Computed values

According to evGW@r2SCAN, In5AlGa2PAs7 in Pm (-4.5% biaxial strain in the (100) plane) has a calculated VBM–CBM gap of 0.84 eV.
At the HSE06 level, rhombohedral BeHgSe4Zn2 in R3m (+3% uniaxial strain along [0001], other dimensions held) shows a calculated VBM–CBM gap of 1.11 eV.
According to WC, ScFeGe in I4/mmm (spins ferromagnetic) has a calculated VBM–CBM gap of 0.00 eV.
According to LDA, trigonal Cu2MgPd3 in P-3m1 (+4.5% biaxial strain in the (10-10) plane, other dimensions held) has a calculated VBM–CBM gap of 0.00 eV.
According to HSEsol, rhombohedral AlBi2O6Ru in R-3 (+1% biaxial strain in the (0001) plane) has a calculated VBM–CBM gap of 0.00 eV.
At the HSE06 level, Sc2CoAl4Ge2 in I4/mmm (-1.2% biaxial strain in the (100) plane) shows a calculated VBM–CBM gap of 0.00 eV.
At the HSE06 level, monoclinic N2V2WZr in P2_1/m shows a calculated VBM–CBM gap of 0.00 eV.
At the MS2 level, tetragonal CSn in P-4m2 shows a calculated VBM–CBM gap of 0.00 eV.
According to PBEsol, Hf2NbMo3 in R-3m has a calculated VBM–CBM gap of 0.00 eV.
According to r2SCAN, rhombohedral GaMg2O8Ti3 in R-3m (on the lattice of Mg2Al3GaO8) has a calculated VBM–CBM gap of 0.00 eV.
According to HSE06, orthorhombic BaLiTe3Y in Cmcm has a calculated VBM–CBM gap of 1.49 eV.
At the HSE06 level, CdBi2O4 in C2/m shows a calculated VBM–CBM gap of 2.63 eV.
At the SG4 level, Ba4Bi2S in I4/mmm (at 1.5 GPa) shows a calculated VBM–CBM gap of 0.41 eV.
According to rev-vdW-DF2, monoclinic PtReS4 in C2/m has a calculated VBM–CBM gap of 0.00 eV.
According to LDA, monoclinic BiCoSbSn in Pm has a calculated VBM–CBM gap of 0.00 eV.
According to TM, monoclinic Au3In4 in C2/m has a calculated VBM–CBM gap of 0.00 eV.
Experimentally, ZrO2 (P21/c) has a band gap of 5.5 eV. According to PBEsol, monoclinic ZrO2 in P21/c has a calculated VBM–CBM gap of 3.57 eV.
According to r2SCAN+SOC, orthorhombic NiRu5W2 in Amm2 (+2% biaxial strain in the (001) plane) has a calculated VBM–CBM gap of 0.00 eV.
Experiment gives unstrained NbTe4 (P4/mcc) a band gap of 0 eV (metallic, no gap). At the AM05 level, tetragonal NbTe4 in P4/mcc (+2.25% uniaxial strain along [001]) shows a calculated VBM–CBM gap of 0.00 eV.
According to MS0, monoclinic AgPtRu6 in P2/m has a calculated VBM–CBM gap of 0.00 eV.
At the HISS level, trigonal Ge4PdV7 in P-3m1 (on the lattice of PdNi7Ge4) shows a calculated VBM–CBM gap of 0.00 eV.
According to HSE06, trigonal InKMo2O8 in P-3m1 (on the lattice of RbInMo2O8) has a calculated VBM–CBM gap of 5.78 eV.
Experimentally, CuGaO2 (R-3m) has a band gap of 2.55 eV (powder, optical absorption). According to GW (G0W0 from HSE06), 3R-CuGaO2 has a calculated VBM–CBM gap of 2.86 eV.
According to PBEsol+D4, monoclinic Mg4SeTe4Zn in Cm (+2.25% biaxial strain in the (001) plane, other dimensions held) has a calculated VBM–CBM gap of 1.72 eV.
At the evGW0@r2SCAN level, rhombohedral LiN3 in R-3m (+2.25% shear strain between [0001] and [1-100]) shows a calculated VBM–CBM gap of 7.38 eV.
At the HSE06 level, Mg3HgZn3S7 in R3m shows a calculated VBM–CBM gap of 2.27 eV.
According to HSE06, trirutile F6Li2Ti has a calculated VBM–CBM gap of 6.77 eV.
At the HSE06 level, monoclinic Br4GeMn in C2/m (on the lattice of MnGeCl4) shows a calculated VBM–CBM gap of 3.11 eV.
Experiment gives unstrained Ba2O6ScTa (Fm-3m) a band gap of 4.66 eV (powder, diffuse reflectance). At the PBE0 level, tetragonal Ba2O6ScTa in P4/mmm (-1.5% uniaxial strain along [001]) shows a calculated VBM–CBM gap of 3.09 eV.
At the LDA level, trigonal CaH2Se2 in P-3m1 shows a calculated VBM–CBM gap of 2.73 eV.
According to DD-r2SCANH, SO2 in Aea2 (at 2 GPa) has a calculated VBM–CBM gap of 6.17 eV.
According to HSE06+D3(BJ), orthorhombic CSe2 in Pbcn has a calculated VBM–CBM gap of 2.84 eV.